Computed values

When orthorhombic LaTaO4 is calculated with PBEsol, the calculated band gap is 3.32 eV.
When GaS [R-3m] is calculated with HSE06@PBE, the calculated band gap is 2.24 eV. As measured, GaS (3-layer polytype, R-3m) has a band gap of 2.55 eV (film, room-temperature photoluminescence).
We ran PBE+D3(BJ) on GaVS2Se2 [P2/m] and found that its calculated band gap is 0.00 eV.
When TiNbN2 [P-6m2] (uniaxial strain ∥ [0001]: +3%, transverse dimensions constant) is calculated with PBEsol, the calculated band gap is 0.00 eV.
We ran HSE06 on ScInGa2O6 [P-3m1] and found that its calculated band gap is 3.89 eV.
When ScHfRu2 [P4/mmm] is calculated with r2SCAN+rVV10, the calculated band gap is 0.00 eV.
When ordered CdS0.5Se0.5 [P3m1] (external pressure of 1 GPa) is calculated with GW (G₀W₀@PBEsol), the calculated band gap is 1.43 eV.
We ran r2SCAN on CaF2 [Fm-3m] (+2% biaxial strain in the (001) plane, other dimensions held) and found that its calculated band gap is 7.45 eV. Experiment gives unstrained CaF2 (Fm-3m) a band gap of 12.6 eV.
We ran PBEsol on ordered Ga0.5Al1.5O3 [R-3] and found that its calculated band gap is 4.70 eV. Experimentally, Ga0.5Al1.5O3 (alloy, R-3c) has a band gap of 7.88 eV (film, XPS energy-loss onset).
When cubic CaTiO3 [Pm-3m] is calculated with GW (G₀W₀@PBEsol), the calculated band gap is 3.52 eV. Experiment gives CaTiO3 (orthorhombic perovskite, Pnma) a band gap of 3.5 eV.
When defect chalcopyrite CdIn2Te4 (using the CdGa2Te4 cell parameters) is calculated with PBE+D3(BJ), the calculated band gap is 0.81 eV. Measurements on unstrained CdIn2Te4 (I-4) find a band gap of 1.15 eV (indirect).
We ran HSE06 on PbHfO3 [Amm2] (using the PbTiO3 cell parameters) and found that its calculated band gap is 3.64 eV. In the lab, unstrained PbHfO3 (perovskite, Pbam) shows a band gap of 3.4 eV (optical measurement).
We ran HSE06 on BN [Fm-3m] and found that its calculated band gap is 2.19 eV. Experimentally, BN (hexagonal, P63/mmc) has a band gap of 6.4 eV (approximate).
We ran PBE+D3 on ordered Mg0.625Zn0.375O [R3m] (-0.75% isotropic strain within the (0001) plane) and found that its calculated band gap is 2.62 eV.
We ran PBE+D3(BJ) on ordered W0.5Mo0.5S2 [Pmma] (external pressure of 2 GPa) and found that its calculated band gap is 0.62 eV. When W0.5Mo0.5S2 (alloy, P63/mmc) at ambient pressure is measured, the band gap is 1.4 eV (photoluminescence at ambient conditions).
We ran LDA on ZrV2SSe5 [P3m1] (using the ZrSn2SSe5 cell parameters) and found that its calculated band gap is 0.00 eV.
We ran SCAN on GaScO3 [R-3] and found that its calculated band gap is 4.95 eV.
When AlB5N6 [P-6m2] is calculated with LDA, the calculated band gap is 2.53 eV.
We ran LDA on eta2-AlCu (uniaxial strain ∥ [001]: +2.4%, transverse dimensions constant) and found that its calculated band gap is 0.00 eV. Experimentally, unstrained AlCu (C2/m) has a band gap of 0 eV (metallic, no gap).
When K2AgInF6 [Fm-3m] is calculated with HSE06@PBE, the calculated band gap is 3.39 eV.
When a sheet of HfPt3Se8 (in-plane strain: +1.6%, biaxial) is calculated with PBEsol, the calculated band gap is 0.70 eV.
When Ni2AlFe [P4/mmm] (-1.5% uniaxial strain parallel to [001]) is calculated with revPBE, the calculated band gap is 0.00 eV.
We ran PBE on ordered PbZr0.5Ti0.5O3 [P4mm] (-0.75% uniaxial strain parallel to [100]) and found that its calculated band gap is 1.59 eV.
We ran HSE06@PBE on Ta2O5 [Pbam] (+2.4% (010) biaxial strain, out-of-plane dimension fixed) and found that its calculated band gap is 4.78 eV. Experiment gives unstrained Ta2O5 (phase not stated) a band gap of 3.9 eV.